Simulation summary

Nb5Mo (Cmmm) / r²SCAN / theoretical bandgap energy 0.00 eV
ordered GaTe$_{0.5}$S$_{0.5}$, atomically thin sheet / r²SCAN / ⟨d$_{NN}$⟩ 2.425 Å / thickness excluding van der Waals radii 5.132 Å / cell parameter a 3.856 Å / unit cell dimension b 6.610 Å / average distance d$_{avg}$ from Te to the 3 nearest atoms 2.641 Å
Cd1 S2 Se3 Zn4 (R3m, rhombohedral) / HISS / theoretical smallest valence-to-conduction band gap at the same k-point 2.747 eV
Ba$_3$Ru$_4$Ga$_4$ intermetallic (I$\bar{4}$3m, cubic) / GGA-PBEsol / Poisson's ratio ν$_H$ in the Hill approximation 0.330
Ge1 N3 Sr3 (R$\bar{3}$, rhombohedral) / r²SCAN / cell parameter a 9.676 Å / length of lattice vector c 9.800 Å; vs expt.: a = 9.665 Å (single crystal, single-crystal X-ray diffraction)
AgZnGaSe3 (Cm), (010) surface, 10.0 Å film / GGA-PBEsol / ionization energy 5.52 eV
Br1 H3 Se1 (R3m, rhombohedral) / PET-MAD-S 1.6+D3(BJ) (machine-learned potential) (remark: doubtful: it relaxed to a cell whose proportions differ from the given one's by over 8%) / G$_{VRH}$ 6.22 GPa / Young's modulus E in the Hill approximation 16.31 GPa / C11 31.64 GPa / C12 15.53 GPa / C13 11.90 GPa / C33 11.78 GPa
Hf2Ta3Ge4 (P21/c) / HSE06 / DOS within ~0.4 eV of E$_F$ 0.300 states/eV per atom